Calculated properties

formula; space group; method; result; lab value
Al5InSb6; R3, #146; r²SCAN; "density 4.463 g/cm³; mean distance to the nearest neighbour 2.686 Å; lattice constant a 7.620 Å; lattice constant c 21.76 Å; mean distance from the Sb site to its 4 nearest neighbours 2.704 Å"; -
PtNiRh10; I4/mmm, #139; r²SCAN; "density 13.00 g/cm³; mean distance to the nearest neighbour 2.677 Å; lattice constant a 3.792 Å; lattice constant c 22.79 Å; mean distance from Pt to its 12 nearest neighbours 2.683 Å; mean distance from Ni to its 12 nearest neighbours 2.683 Å"; -
In2Ga2AlN5; R3m; r²SCAN; "density 6.040 g/cm³; mean distance to the nearest neighbour 1.959 Å; lattice constant a 3.297 Å; lattice constant c 40.83 Å; mean distance from the N site to its 4 nearest neighbours 2.030 Å"; -
Ag3NaCl2I2; C2, #5; GGA-PBEsol; "density 4.621 g/cm³; mean distance to the nearest neighbour 2.627 Å; lattice constant a 13.81 Å; lattice constant b 6.030 Å; lattice constant c 6.329 Å; β of the conventional cell 113.7 °"; -
Co2GdSi2; I4/mmm, #139; GGA-PBEsol; "density 7.664 g/cm³; mean distance to the nearest neighbour 2.400 Å; lattice constant a 3.839 Å; lattice constant c 9.740 Å; mean distance from the Co site to its 4 nearest neighbours 2.252 Å"; a = 3.911, c = 9.803 Å (tetragonal ThCr2Si2 type, powder X-ray diffraction)
Mg3SrSi2; Pn-3m, #224; r²SCAN; "density 2.321 g/cm³; mean distance to the nearest neighbour 2.931 Å; lattice constant a 6.768 Å; mean distance from Mg to its 4 nearest neighbours 2.931 Å; mean distance from Sr to its 4 nearest neighbours 2.931 Å"; -
AuK2As; Cmcm, #63; r²SCAN; "density 4.930 g/cm³; mean distance to the nearest neighbour 2.933 Å; lattice constant a 9.945 Å; lattice constant b 7.585 Å; lattice constant c 6.253 Å; mean distance from the K site to its 15 nearest neighbours 3.710 Å"; -
Sc2AlN3; C2/c; HSE06; "density 4.244 g/cm³; mean distance to the nearest neighbour 2.125 Å; lattice constant a 5.315 Å; lattice constant b 9.293 Å; lattice constant c 5.317 Å; β of the conventional cell 108.7 °"; -